Computed values

According to r²SCAN, Sr3As4S9 (Pna21) has an electron DOS effective mass of 1.5 m_e, an electron effective density of states (Nc) at room temperature of 4.5e+19 per cm³, an energy separation to the next conduction band of 0.00 eV, an effective mass of holes of 8.4 m_e, a density of states effective mass of holes of 6.0 m_e and an effective density of states at the valence band edge at room temperature of 3.7e+20 per cm³.
At the r2SCAN+U level, Rb2NaCrO4 (P2_1) shows an electron DOS effective mass of 13 m_e, an electron effective density of states (Nc) at room temperature of 1.1e+21 per cm³, an energy separation to the next conduction band of the same spin of 0.00 eV, an energy separation to the opposite-spin conduction band minimum of 0.82 eV, an effective mass of holes of 20 m_e and a density of states effective mass of holes of 10 m_e.
At the r²SCAN level, FrSr(BH4)3 (P2_12_12) shows an electron DOS effective mass of 0.83 m_e, an electron effective density of states (Nc) at room temperature of 1.9e+19 per cm³, an energy separation to the next conduction band of 0.36 eV, an effective mass of holes of 3.1 m_e, a density of states effective mass of holes of 5.6 m_e and an effective density of states at the valence band edge at room temperature of 3.3e+20 per cm³.
According to r²SCAN, PbZrSiO5 (C2/c) has an electron DOS effective mass of 4.1 m_e, an electron effective density of states (Nc) at room temperature of 2.1e+20 per cm³, an energy separation to the next conduction band of 0.27 eV, an effective mass of holes of 1.3 m_e, a density of states effective mass of holes of 1.5 m_e and an effective density of states at the valence band edge at room temperature of 4.6e+19 per cm³.
According to r²SCAN, Cd2(SeO4)(OH)2 (C2/c) has an electron DOS effective mass of 0.38 m_e, an electron effective density of states (Nc) at room temperature of 5.8e+18 per cm³, an energy separation to the next conduction band of 2.57 eV, an effective mass of holes of 1.9 m_e, a density of states effective mass of holes of 2.9 m_e and an effective density of states at the valence band edge at room temperature of 1.2e+20 per cm³.
According to r²SCAN, BaSnF4 (Amm2) has an electron DOS effective mass of 0.59 m_e, an electron effective density of states (Nc) at room temperature of 1.1e+19 per cm³, an energy separation to the next conduction band of 2.63 eV, an effective mass of holes of 2.2 m_e, a density of states effective mass of holes of 2.6 m_e and an effective density of states at the valence band edge at room temperature of 1.1e+20 per cm³.
According to r2SCAN+rVV10, K2TeS4 (C2/m) has an electron DOS effective mass of 2.8 m_e, an electron effective density of states (Nc) at room temperature of 1.2e+20 per cm³, an energy separation to the next conduction band of 0.09 eV, an effective mass of holes of 1.1 m_e, a density of states effective mass of holes of 4.2 m_e and an effective density of states at the valence band edge at room temperature of 2.2e+20 per cm³.
According to r2SCAN+rVV10, C5H9NS2 (P-1) has an electron DOS effective mass of 2.0 m_e, an electron effective density of states (Nc) at room temperature of 6.8e+19 per cm³, an energy separation to the next conduction band of 0.39 eV, an effective mass of holes of 5.7 m_e, a density of states effective mass of holes of 6.2 m_e and an effective density of states at the valence band edge at room temperature of 3.9e+20 per cm³.
At the r²SCAN level, ZnCo2Se4 (Fd-3m) shows an electron DOS effective mass of 2.3 m_e, an electron effective density of states (Nc) at room temperature of 8.8e+19 per cm³, an energy separation to the next conduction band of 0.00 eV, an effective mass of holes of 2.3 m_e, a density of states effective mass of holes of 5.2 m_e and an effective density of states at the valence band edge at room temperature of 3e+20 per cm³.
At the r²SCAN level, Ba2NbWN5 (Cmc21) shows an electron DOS effective mass of 3.0 m_e, an electron effective density of states (Nc) at room temperature of 1.3e+20 per cm³, an energy separation to the next conduction band of 0.00 eV, an effective mass of holes of 2.3 m_e, a density of states effective mass of holes of 3.7 m_e and an effective density of states at the valence band edge at room temperature of 1.8e+20 per cm³.
According to r2SCAN+rVV10, CsRb2PbBr5 (Immm) has an electron DOS effective mass of 2.0 m_e, an electron effective density of states (Nc) at room temperature of 6.8e+19 per cm³, an energy separation to the next conduction band of 0.73 eV, an effective mass of holes of 0.57 m_e, a density of states effective mass of holes of 2.1 m_e and an effective density of states at the valence band edge at room temperature of 7.7e+19 per cm³.
At the r²SCAN level, BaMn2P2 (I4/mmm) shows an electron DOS effective mass of 0.57 m_e, an electron effective density of states (Nc) at room temperature of 1.1e+19 per cm³, an energy separation to the next conduction band of the same spin of 0.18 eV, an effective mass of holes of 1.1 m_e, a density of states effective mass of holes of 2.0 m_e and an effective density of states at the valence band edge at room temperature of 6.8e+19 per cm³.
According to r²SCAN, Ba3SrBe2O6 (P-3m1) has an electron DOS effective mass of 0.52 m_e, an electron effective density of states (Nc) at room temperature of 9.5e+18 per cm³, an energy separation to the next conduction band of 1.07 eV, an effective mass of holes of 1.7 m_e, a density of states effective mass of holes of 2.5 m_e and an effective density of states at the valence band edge at room temperature of 1e+20 per cm³.
According to r²SCAN, Tm2Te4SO14 (P-1) has an electron DOS effective mass of 4.3 m_e, an electron effective density of states (Nc) at room temperature of 2.2e+20 per cm³, an energy separation to the next conduction band of 0.14 eV, an effective mass of holes of 5.8 m_e, a density of states effective mass of holes of 6.3 m_e and an effective density of states at the valence band edge at room temperature of 4e+20 per cm³.
At the r2SCAN+U level, AlCrF5 (Immm) shows an electron DOS effective mass of 1.4 m_e, an electron effective density of states (Nc) at room temperature of 4e+19 per cm³, an energy separation to the next conduction band of the same spin of 3.43 eV, an energy separation to the opposite-spin conduction band minimum of 1.59 eV, an effective mass of holes of 4.5 m_e and a density of states effective mass of holes of 9.4 m_e.
At the r²SCAN level, Cu2ZrS3 (C2/m) shows an electron DOS effective mass of 1.0 m_e, an electron effective density of states (Nc) at room temperature of 2.7e+19 per cm³, an energy separation to the next conduction band of 0.63 eV, an effective mass of holes of 1.5 m_e, a density of states effective mass of holes of 3.4 m_e and an effective density of states at the valence band edge at room temperature of 1.6e+20 per cm³.
At the r2SCAN+rVV10 level, CsNa2YCl6 (R3) shows an electron DOS effective mass of 17 m_e, an electron effective density of states (Nc) at room temperature of 1.8e+21 per cm³, an energy separation to the next conduction band of 0.02 eV, an effective mass of holes of 4.8 m_e, a density of states effective mass of holes of 16 m_e and an effective density of states at the valence band edge at room temperature of 1.6e+21 per cm³.
According to r2SCAN+rVV10, AgPuCl6 (R-3) has an electron DOS effective mass of 7.3 m_e, an electron effective density of states (Nc) at room temperature of 5e+20 per cm³, an energy separation to the next conduction band of the same spin of 0.03 eV, an energy separation to the opposite-spin conduction band minimum of 0.74 eV, an effective mass of holes of 3.3 m_e and a density of states effective mass of holes of 4.0 m_e.
According to r2SCAN+U, CuMn2Ti3(PO4)6 (P1) has an electron DOS effective mass of 7.4 m_e, an electron effective density of states (Nc) at room temperature of 5.1e+20 per cm³, an energy separation to the next conduction band of the same spin of 0.44 eV, an energy separation to the opposite-spin conduction band minimum of 0.48 eV, an effective mass of holes of 49 m_e and a density of states effective mass of holes of 11 m_e.
According to r²SCAN, La3ScO6 (R-3) has an electron DOS effective mass of 0.80 m_e, an electron effective density of states (Nc) at room temperature of 1.8e+19 per cm³, an energy separation to the next conduction band of 0.10 eV, an effective mass of holes of 5.8 m_e, a density of states effective mass of holes of 12 m_e and an effective density of states at the valence band edge at room temperature of 1e+21 per cm³.
At the r2SCAN+rVV10 level, CsK(SH)2 (Pm) shows an electron DOS effective mass of 0.45 m_e, an electron effective density of states (Nc) at room temperature of 7.7e+18 per cm³, an energy separation to the next conduction band of 0.30 eV, an effective mass of holes of 1.7 m_e, a density of states effective mass of holes of 3.3 m_e and an effective density of states at the valence band edge at room temperature of 1.5e+20 per cm³.
According to r²SCAN, NdZnPO (R-3m) has an electron DOS effective mass of 2.7 m_e, an electron effective density of states (Nc) at room temperature of 1.1e+20 per cm³, an energy separation to the next conduction band of 0.52 eV, an effective mass of holes of 0.50 m_e, a density of states effective mass of holes of 1.3 m_e and an effective density of states at the valence band edge at room temperature of 3.7e+19 per cm³.
In the lab, WSe2 (monolayer, P63/mmc) shows a hole mass of 0.45 m_e (monolayer, temperature dependence of Shubnikov-de Haas oscillation amplitude). According to r2SCAN+rVV10, WSe2 (P-6m2) has an electron DOS effective mass of 2.0 m_e, an electron effective density of states (Nc) at room temperature of 7.1e+19 per cm³, an energy separation to the next conduction band of 0.84 eV, an effective mass of holes of 0.99 m_e, a density of states effective mass of holes of 1.3 m_e and an effective density of states at the valence band edge at room temperature of 3.6e+19 per cm³.
At the r2SCAN+rVV10 level, CO2 (R-3c) shows an electron DOS effective mass of 0.70 m_e, an electron effective density of states (Nc) at room temperature of 1.5e+19 per cm³, an energy separation to the next conduction band of 0.79 eV, an effective mass of holes of 8.6 m_e, a density of states effective mass of holes of 12 m_e and an effective density of states at the valence band edge at room temperature of 1.1e+21 per cm³.